DFT results

Task: estimate the a learned potential, on a structure that the potential relaxed and DFT didn't result for Mg3Co5B2 [P4/mbm].
Answer: volume by a learned potential, on a structure that it relaxed and DFT didn't 11.25 Å³ per atom, formation energy by a learned potential, on a structure that it relaxed and DFT didn't -0.107 eV per atom and energy above rivals by a learned potential, on a structure that it relaxed and DFT didn't 42 meV per atom

Task: estimate the a learned potential, on a structure that the potential relaxed and DFT didn't result for CuFe4S4 [P4mm].
Answer: volume by a learned potential, on a structure that it relaxed and DFT didn't 15.50 Å³ per atom, formation energy by a learned potential, on a structure that it relaxed and DFT didn't -0.364 eV per atom and energy above rivals by a learned potential, on a structure that it relaxed and DFT didn't 63 meV per atom

Q: What does a learned potential, on a structure that the potential relaxed and DFT didn't give for AlLi$_{4}$RbO$_{4}$ [P$\bar{1}$]?
A: The volume by a learned potential, on a structure that it relaxed and DFT didn't is 11.68 Å³ per atom, the formation energy by a learned potential, on a structure that it relaxed and DFT didn't is -2.353 eV per atom and the energy above rivals by a learned potential, on a structure that it relaxed and DFT didn't is 70 meV per atom.

Task: estimate the a learned potential, on a structure that the potential relaxed and DFT didn't result for MoMnTbO$_{6}$ [C2/m].
Answer: volume by a learned potential, on a structure that it relaxed and DFT didn't 11.39 Å³ per atom, formation energy by a learned potential, on a structure that it relaxed and DFT didn't -2.459 eV per atom and energy above rivals by a learned potential, on a structure that it relaxed and DFT didn't 161 meV per atom

Q: What does a learned potential, on a structure that the potential relaxed and DFT didn't give for AgPd$_{5}$Ca$_{2}$Ge [Cm]?
A: The volume by a learned potential, on a structure that it relaxed and DFT didn't is 17.99 Å³ per atom, the formation energy by a learned potential, on a structure that it relaxed and DFT didn't is -0.611 eV per atom and the energy above rivals by a learned potential, on a structure that it relaxed and DFT didn't is 25 meV per atom.

Task: estimate the a learned potential, on a structure that the potential relaxed and DFT didn't result for Rh$_{5}$FeMg$_{2}$Si$_{2}$ [P4/mbm].
Answer: volume by a learned potential, on a structure that it relaxed and DFT didn't 14.33 Å³ per atom, formation energy by a learned potential, on a structure that it relaxed and DFT didn't -0.573 eV per atom and energy above rivals by a learned potential, on a structure that it relaxed and DFT didn't 100 meV per atom

Q: What does a learned potential, on a structure that the potential relaxed and DFT didn't give for Li$_{3}$SiO$_{4}$ [Pm]?
A: The volume by a learned potential, on a structure that it relaxed and DFT didn't is 9.65 Å³ per atom, the formation energy by a learned potential, on a structure that it relaxed and DFT didn't is -2.477 eV per atom and the energy above rivals by a learned potential, on a structure that it relaxed and DFT didn't is 114 meV per atom.

Task: estimate the a learned potential, on a structure that the potential relaxed and DFT didn't result for Ca$_{3}$SiCl$_{2}$ [Immm].
Answer: volume by a learned potential, on a structure that it relaxed and DFT didn't 26.49 Å³ per atom, formation energy by a learned potential, on a structure that it relaxed and DFT didn't -1.548 eV per atom and energy above rivals by a learned potential, on a structure that it relaxed and DFT didn't 81 meV per atom

Task: estimate the a learned potential, on a structure that the potential relaxed and DFT didn't result for CeLa$_{2}$O$_{5}$ [C2/m].
Answer: volume by a learned potential, on a structure that it relaxed and DFT didn't 15.52 Å³ per atom, formation energy by a learned potential, on a structure that it relaxed and DFT didn't -3.756 eV per atom and energy above rivals by a learned potential, on a structure that it relaxed and DFT didn't 19 meV per atom

Task: estimate the a learned potential, on a structure that the potential relaxed and DFT didn't result for ZnCuLiSi [F$\bar{4}$3m].
Answer: volume by a learned potential, on a structure that it relaxed and DFT didn't 12.90 Å³ per atom, formation energy by a learned potential, on a structure that it relaxed and DFT didn't -0.084 eV per atom and energy above rivals by a learned potential, on a structure that it relaxed and DFT didn't 104 meV per atom

Q: What does a learned potential, on a structure that the potential relaxed and DFT didn't give for InLa$_{3}$ [Pm$\bar{3}$n]?
A: The volume by a learned potential, on a structure that it relaxed and DFT didn't is 32.95 Å³ per atom, the formation energy by a learned potential, on a structure that it relaxed and DFT didn't is -0.265 eV per atom and the energy above rivals by a learned potential, on a structure that it relaxed and DFT didn't is 75 meV per atom.
In experiments on InLa3 (Pm-3m), the volume is 32.88 Å³/atom (diffraction).

Q: What does a learned potential, on a structure that the potential relaxed and DFT didn't give for V$_{3}$La$_{2}$N$_{7}$ [Amm2]?
A: The volume by a learned potential, on a structure that it relaxed and DFT didn't is 12.11 Å³ per atom, the formation energy by a learned potential, on a structure that it relaxed and DFT didn't is -0.934 eV per atom and the energy above rivals by a learned potential, on a structure that it relaxed and DFT didn't is 239 meV per atom.

Q: What does a learned potential, on a structure that the potential relaxed and DFT didn't give for Pd$_{6}$MgCaGe [R3m]?
A: The volume by a learned potential, on a structure that it relaxed and DFT didn't is 17.06 Å³ per atom, the formation energy by a learned potential, on a structure that it relaxed and DFT didn't is -0.572 eV per atom and the energy above rivals by a learned potential, on a structure that it relaxed and DFT didn't is 98 meV per atom.

Q: What does a learned potential, on a structure that the potential relaxed and DFT didn't give for Rh$_{3}$RuGe$_{4}$ [R3]?
A: The volume by a learned potential, on a structure that it relaxed and DFT didn't is 14.10 Å³ per atom, the formation energy by a learned potential, on a structure that it relaxed and DFT didn't is -0.489 eV per atom and the energy above rivals by a learned potential, on a structure that it relaxed and DFT didn't is 45 meV per atom.

Task: estimate the a learned potential, on a structure that the potential relaxed and DFT didn't result for Tl$_{2}$Si$_{2}$Te$_{5}$ [C2/c].
Answer: volume by a learned potential, on a structure that it relaxed and DFT didn't 33.00 Å³ per atom, formation energy by a learned potential, on a structure that it relaxed and DFT didn't -0.142 eV per atom and energy above rivals by a learned potential, on a structure that it relaxed and DFT didn't 39 meV per atom

Q: What does a learned potential, on a structure that the potential relaxed and DFT didn't give for BeLa$_{2}$O$_{4}$ [P2$_{1}$/m]?
A: The volume by a learned potential, on a structure that it relaxed and DFT didn't is 12.95 Å³ per atom, the formation energy by a learned potential, on a structure that it relaxed and DFT didn't is -3.498 eV per atom and the energy above rivals by a learned potential, on a structure that it relaxed and DFT didn't is 80 meV per atom.

Task: estimate the a learned potential, on a structure that the potential relaxed and DFT didn't result for BiTmS [Pnma].
Answer: volume by a learned potential, on a structure that it relaxed and DFT didn't 25.87 Å³ per atom, formation energy by a learned potential, on a structure that it relaxed and DFT didn't -1.409 eV per atom and energy above rivals by a learned potential, on a structure that it relaxed and DFT didn't 126 meV per atom

Q: What does a learned potential, on a structure that the potential relaxed and DFT didn't give for sodium manganese trifluoride (NaMnF$_{3}$) [R3]?
A: The volume by a learned potential, on a structure that it relaxed and DFT didn't is 13.08 Å³ per atom, the formation energy by a learned potential, on a structure that it relaxed and DFT didn't is -2.972 eV per atom and the energy above rivals by a learned potential, on a structure that it relaxed and DFT didn't is 28 meV per atom.
As measured, NaMnF3 (Pnma) has a volume of 12.76 Å³/atom (diffraction).

Q: What does a learned potential, on a structure that the potential relaxed and DFT didn't give for FeLiSO$_{5}$ [P$\bar{1}$]?
A: The volume by a learned potential, on a structure that it relaxed and DFT didn't is 10.70 Å³ per atom, the formation energy by a learned potential, on a structure that it relaxed and DFT didn't is -1.817 eV per atom and the energy above rivals by a learned potential, on a structure that it relaxed and DFT didn't is 70 meV per atom.

Q: What does a learned potential, on a structure that the potential relaxed and DFT didn't give for NbNiB2 [Pnma]?
A: The volume by a learned potential, on a structure that it relaxed and DFT didn't is 9.93 Å³ per atom, the formation energy by a learned potential, on a structure that it relaxed and DFT didn't is -0.398 eV per atom and the energy above rivals by a learned potential, on a structure that it relaxed and DFT didn't is 246 meV per atom.

Task: estimate the a learned potential, on a structure that the potential relaxed and DFT didn't result for RbMnO2 [P21/c].
Answer: volume by a learned potential, on a structure that it relaxed and DFT didn't 13.43 Å³ per atom, formation energy by a learned potential, on a structure that it relaxed and DFT didn't -1.820 eV per atom and energy above rivals by a learned potential, on a structure that it relaxed and DFT didn't 126 meV per atom

Task: estimate the a learned potential, on a structure that the potential relaxed and DFT didn't result for V$_{4}$Li$_{2}$O$_{9}$ [P4/n].
Answer: volume by a learned potential, on a structure that it relaxed and DFT didn't 15.44 Å³ per atom, formation energy by a learned potential, on a structure that it relaxed and DFT didn't -2.467 eV per atom and energy above rivals by a learned potential, on a structure that it relaxed and DFT didn't 50 meV per atom

Q: What does a learned potential, on a structure that the potential relaxed and DFT didn't give for Ho24Ni15Be5 [P3]?
A: The volume by a learned potential, on a structure that it relaxed and DFT didn't is 20.41 Å³ per atom, the formation energy by a learned potential, on a structure that it relaxed and DFT didn't is -0.284 eV per atom and the energy above rivals by a learned potential, on a structure that it relaxed and DFT didn't is 55 meV per atom.

Task: estimate the a learned potential, on a structure that the potential relaxed and DFT didn't result for LiCoZnGa [F-43m].
Answer: volume by a learned potential, on a structure that it relaxed and DFT didn't 12.43 Å³ per atom, formation energy by a learned potential, on a structure that it relaxed and DFT didn't -0.223 eV per atom and energy above rivals by a learned potential, on a structure that it relaxed and DFT didn't 44 meV per atom